DFT results

olivine-type cadmium orthogermanate by PBEsol → cell length a 11.191 Å, cell length b 6.560 Å, cell length c 5.212 Å [measured: a = 11.12, b = 6.57, c = 5.19 Å (diffraction, on the paper's own axes)]
bct indium by vdW-DF-cx → cell length a 3.199 Å, cell length c 5.045 Å [measured: a = 3.252, c = 4.946 Å (tetragonal, 299 K)]
europium(II) fluoride in Fm-3m by optB86b-vdW → cell length a 5.807 Å [measured: a = 5.8 Å (fluorite, 298 K)]
rock-salt hafnium nitride in Fm-3m by vdW-DF3-opt2 → cell length a 4.522 Å [measured: a = 4.525 Å]
AuBe5-type Ni5Zr by optB86b-vdW → cell length a 6.652 Å [measured: a = 6.71 Å (powder X-ray diffraction)]
tetragonal silver gallium sulfide by optB88-vdW → cell length a 5.789 Å, cell length c 10.510 Å [measured: a = 5.755, c = 10.28 Å (chalcopyrite, 298 K)]
Na2In2GeS6 in Cc by LDA → cell length a 11.952 Å, cell length b 7.685 Å, cell length c 12.113 Å, unit-cell angle β 109.39 deg [measured: a = 12.165, b = 7.821, c = 12.236 Å (single crystal, 293 K, single-crystal X-ray diffraction, on the paper's own axes)]
tarapacaite (potassium chromate) by PBE0 → cell length a 7.680 Å, cell length b 5.975 Å, cell length c 10.467 Å [measured: a = 7.663, b = 5.922, c = 10.388 Å (diffraction, on the paper's own axes)]
zirconium silicate in I41/amd by HSE06 → cell length a 6.615 Å, cell length c 5.969 Å [measured: a = 6.6, c = 5.98 Å (zircon, single crystal, high (undamaged) zircon)]
wurtzite copper hydride by PBE0 → cell length a 2.864 Å, cell length c 4.563 Å [measured: a = 2.89, c = 4.61 Å (wurtzite, X-ray and neutron diffraction)]
PbTl4Te3 in I4/mcm by r²SCAN+D4 → cell length a 8.912 Å, cell length c 13.225 Å [measured: a = 8.841, c = 13.056 Å (tetragonal, X-ray diffraction)]
cobalt phosphorus trisulfide in C2/m by HSEsol → cell length a 5.856 Å, cell length b 10.161 Å, cell length c 6.840 Å, unit-cell angle β 106.83 deg [measured: a = 5.897, b = 10.216, c = 6.664 Å (monoclinic layered, single crystal, 250 K, single-crystal neutron diffraction, on the paper's own axes)]